Simulation summary

| formula | symmetry | system | experiment | method | remark | result |
|---|---|---|---|---|---|---|
| CuAg2NiV8 | P4/mmm | - | - | DFT-PBE | - | largest spin moment on one atom 0.000 μB |
| Mo2Sn3S10 | C2/m | - | - | rev-vdW-DF2 | - | lattice constant a 22.20 Å; lattice constant b 3.477 Å; lattice constant c 8.430 Å; density 4.544 g/cm³; mean distance to the nearest neighbour 2.504 Å; β of the conventional cell 102.7 ° |
| β-cristobalite silicon dioxide | I-42d | +0.5% biaxial strain in the (001) plane | unstrained SiO2 (P3221): volume = 12.56 Å³/atom (diffraction) | DFT-PBE | - | volume 15.8 Å³/atom |
| Ga3AsSb2 | P3m1 | - | - | DFT-PBE | - | lattice constant a 4.292 Å; lattice constant c 10.50 Å; density 5.228 g/cm³; mean distance to the nearest neighbour 2.588 Å |
| wurtzite CdSe | P63mc | - | band gap = 1.75 eV (wurtzite, 298 K) | DFT-PBE | - | computed band gap 0.51 eV |
| NiPt2Co | Cmmm | -1% biaxial strain in the (010) plane | - | DFT-PBEsol | - | magnetic moment 0.85 μB/atom |
| Zn2NiPd | Pmmm | +1.2% shear strain between [100] and [001] | - | PET-OMat-S (machine-learned potential) | without LO-TO splitting | highest zone-center phonon 222 cm-1 |
| SnGaZr6 | P-6m2 | -3% biaxial strain in the (0001) plane | - | DFT-PBEsol | doubtful: the average over energy may be far from the value at the Fermi level itself, and can even change the other way | density of states within about 0.2 eV of the Fermi level 0.635 states/eV per atom |
| YNbO4 (yttrium niobate) | P21 | - | - | DFT (r2SCAN) | doubtful: it includes the strain energy of another functional's geometry | formation energy -3.36 eV/atom |
| simple cubic germanium | - | - | Ge (Fd-3m): volume = 22.64 Å³/atom (298 K, diffraction) | DFT-PBEsol | - | volume 18.9 Å³/atom |
| YInN2 | P4/mmm | at 3 GPa | - | DFT (LDA) | - | shear modulus (Hill average) 116.0 GPa; Young's modulus (Hill average) 289.5 GPa; elastic constant C11 354.1 GPa; elastic constant C12 103.5 GPa; elastic constant C13 113.0 GPa; elastic constant C33 349.9 GPa |
| ordered SnTeSe0.5S0.5 | Pm | - | - | PET-MAD-S 1.6 (machine-learned potential) | - | volume 29.6 Å³/atom |
| TiPbO2S | Pmm2 | - | - | MACE-MPA-0 (machine-learned potential) | doubtful: it relaxed to a cell whose proportions differ from the given one's by over 8% | volume 17.3 Å³/atom |
| TaVO4 | I41md | on the lattice of TaNbO4 | - | DFT-PBEsol | - | density of states within about 0.4 eV of the Fermi level 0.379 states/eV per atom; spin polarisation near the Fermi level 88.96 %; largest spin moment on one atom 1.726 μB |
| CrTaC2 | P4/mmm | - | - | PET-OMat-S (machine-learned potential) | - | bulk modulus 244 GPa |
| Hf2N | P42/mnm | - | - | DFT (r2SCAN) | - | density of states within about 0.2 eV of the Fermi level 0.397 states/eV per atom |
| NbWSSe3 | P3m1 | - | - | PBE+D3(BJ) | - | volume 19.8 Å³/atom |
| shandite (Pb2Ni3S2) | - | +1% biaxial strain in the (0001) plane | - | DFT (r2SCAN) | - | strain normal to the (0001) plane -0.844 % |
| Ta2S5 | Cmmm | - | - | DFT-PBE | - | formation energy -0.62 eV/atom |
| ordered Hf0.6Ti0.4O2 | I4/mmm | - | - | MACE-MPA-0 (machine-learned potential) | - | lowest optical phonon at the zone centre (negative if imaginary) -125.4 cm⁻¹ |
| Mo3NbS8 | Imm2 | - | - | r²SCAN+D3(BJ) | doubtful | density of states within about 0.4 eV of the Fermi level 0.228 states/eV per atom |
| TiSe2 (titanium diselenide) | - | sheet, on the lattice of TiS2 | - | HSEsol | - | electron affinity 5.38 eV |
| ZnLi2OSe | P4/mmm | - | - | PBE0 | - | computed smallest direct gap 2.098 eV |
| Ca2TiSiO6 | P4/mmm | P4/mmm order with 33% unlike pairs | - | PET-OMAD-S (machine-learned potential) | - | energy relative to the Fm-3m order 56.38 meV/atom |